{"formula": "TlF", "sg": "Pmmn", "case": "(010) surface, 4.4 Å film", "xc": "r²SCAN", "theoretical E_gap [eV]": 4.02}
{"formula": "Y₆Al₂O", "sg": "Fm3̄m, #225", "xc": "HSE", "theoretical E_gap [eV]": 0.00}
{"formula": "Cs₂Li₂TiTe₄", "sg": "P2, #3", "xc": "LDA", "theoretical E_gap [eV]": 1.09}
{"formula": "InGaAl2O6", "sg": "C2/c", "case": "(001) surface, 7.8 Å film", "xc": "HSE", "theoretical E_gap [eV]": 2.88}
{"formula": "(010)-oriented HgTl₂SnI₄ surface", "sg": "C2/m, #12", "case": "t_film = 11.6 Å", "xc": "r²SCAN", "theoretical E_gap [eV]": 1.90}
{"formula": "ZrAuGa", "case": "(11-20) film, about 9 Å thick", "xc": "HSEsol", "theoretical E_gap [eV]": 0.00}
{"formula": "(110)-oriented Au₅CuBi₄ surface", "sg": "I4, #79", "case": "t_film = 6.1 Å", "xc": "HSE", "theoretical E_gap [eV]": 0.00}
{"formula": "PbSbO2I", "sg": "Cmcm", "case": "(100) surface, 5.7 Å film", "expt.": "bulk PbSbO2I (alloy, I4/mmm): band gap 2.48 eV (UV/Vis diffuse reflectance)", "xc": "HISS", "theoretical E_gap [eV]": 2.70}
{"formula": "(001)-oriented Zn₂WO₄ surface", "sg": "C2/c, #15", "case": "t_film = 10.8 Å", "xc": "HISS", "remark": "doubtful: the cells may differ in a second way, such as a distortion that only some of them made, so their differences needn't come from the stated change", "theoretical E_gap [eV]": 2.66}
{"formula": "CoPt3Ni2", "sg": "C2/m", "case": "(100) surface, 19.4 Å film", "xc": "r²SCAN", "theoretical E_gap [eV]": 0.00}
{"formula": "(112̄0)-oriented MgAu₂AgAl₂ surface", "sg": "P3̄m1, #164", "case": "t_film = 9.0 Å", "xc": "HSE", "theoretical E_gap [eV]": 0.00}
{"formula": "(112̄0)-oriented SrCoSeO₆ surface", "sg": "P312, #149", "case": "t_film = 7.3 Å", "xc": "HISS", "theoretical E_gap [eV]": 3.60}